[DFT-r2SCAN] CoSBr (Pmmn), 2D sheet, thickness of 2 layers: IP = 6.11 eV
[RPBE] Al5PAs4 (100) (Imm2), film thickness 4.0 Å: IP = 5.49 eV
[DFT-PBE] Tl6TeO6 (R-3), (0001) surface, 7.5 Å film: IP = 5.50 eV
[DFT-PBE] alpha-quartz silica (0001), film thickness 9.1 Å: IP = 8.33 eV; vs experiment: SiO2 (amorphous): ionisation energy = 9.4 eV
[DFT (LDA)] α-germanium selenide, 2D sheet, number of layers: 1: IP = 4.40 eV; vs experiment: GeSe (orthorhombic (GeS-type, Pnma)): ionisation energy = 5.47 eV (photoemission)
[HSEsol] Sc2BiO4Br (101) (P4/mmm), film thickness 10.8 Å: IP = 6.30 eV
[HSE06@PBE] HfZrO4 (HZO) (Pmmn), (100) surface plane, film thickness 3.6 Å: IP = 7.41 eV
[PBE+D3(BJ)] Ca2SbBr (11-20) (P-6m2), film thickness 5.3 Å: IP = 4.22 eV
[HSE06@PBE] AlIn2Ga3As6 (P31m), (10-10) surface, 6.1 Å film: IP = 5.53 eV
[DFT-HSE06] InN (indium nitride) (F-43m), (110) surface plane, film thickness 8.8 Å: IP = 5.85 eV
[DFT (LDA)] SnO2 (tin dioxide), (110) surface slab, film thickness ~7 Å: IP = 6.90 eV
[DFT-PBE] rock-salt SrTe (Fm-3m), (001) surface, 13.4 Å film: IP = 4.53 eV
[DFT-PBEsol] Al2PAs (11-20) (P3m1), film thickness 9.8 Å: IP = 5.60 eV
[HSE06@PBE] rutile-type zirconia (100) (P42/mnm), film thickness 9.8 Å: IP = 8.78 eV
[PBE+D3(BJ)] Bi4InSbTe9 (Cm), 2D sheet, number of layers: 1 (remark: doubtful): IP = 5.20 eV
[r2SCAN+rVV10] beta-MgCl2 (P-3m1), sheet, 2 layers: IP = 8.58 eV
[HSE06@PBE] SnGeS2Se2 (Cm), 2D sheet, thickness of 2 layers (remark: doubtful: the step to a band edge, which was taken from another method's bands, may not hold here): IP = 6.29 eV
[DFT-r2SCAN] Ga5P4As (11-20) (R3m), film thickness 3.9 Å: IP = 5.77 eV
[HSE06@PBE] SnGeO4 (001) (P21/c), film thickness 10.2 Å: IP = 8.66 eV
[DFT (LDA)] In2GaAs3 (11-20) (P3m1), film thickness 8.4 Å: IP = 5.12 eV
[HSE06@PBE] PbSi5C6 (P31m), (10-10) surface, 14.4 Å film: IP = 6.38 eV
[DFT-PBE] Ge4SSe3, sheet: IP = 4.24 eV
[HSE03] Li3Bi (lithium bismuthide), (0001) surface slab, film thickness ~8 Å: IP = 3.30 eV
[DFT-PBE] PtP2SnSe6 (C2), 2D sheet, thickness of 2 layers: IP = 5.15 eV
[DFT-PBE] InGaAsSb (11-20) (P3m1), film thickness 6.6 Å: IP = 5.04 eV
[DFT-PBEsol] ilmenite sodium niobate (10-11), film thickness 17.7 Å: IP = 6.54 eV
[DFT-PBE] BiSb3Se3Te3, neutral vacant selenium site (next to 2 Bi and 4 Sb) in a sheet, supercell of 20 atoms (remark: doubtful): IP = 4.47 eV
[DFT-PBEsol] wurtzite silicon carbide (10-10), slab thickness 13.3 Å, H-passivated: IP = 4.94 eV
[DFT (LDA)] MoSeTe (Pmn21), 2D sheet, number of layers: 1 (remark: doubtful): IP = 5.17 eV
[DFT (LDA)] ScBSe3 (100) (I-4m2), film thickness 3.6 Å: IP = 5.30 eV
[DFT-PBEsol] ZnO (zinc oxide), (10-10) surface plane, film thickness 11.2 Å: IP = 5.85 eV; vs experiment: ionisation energy = 7.82 eV ((10-10) face)
[HSE06@PBE] beta-Ge3N4 (P63/m), (0001) surface, 7.7 Å film: IP = 6.79 eV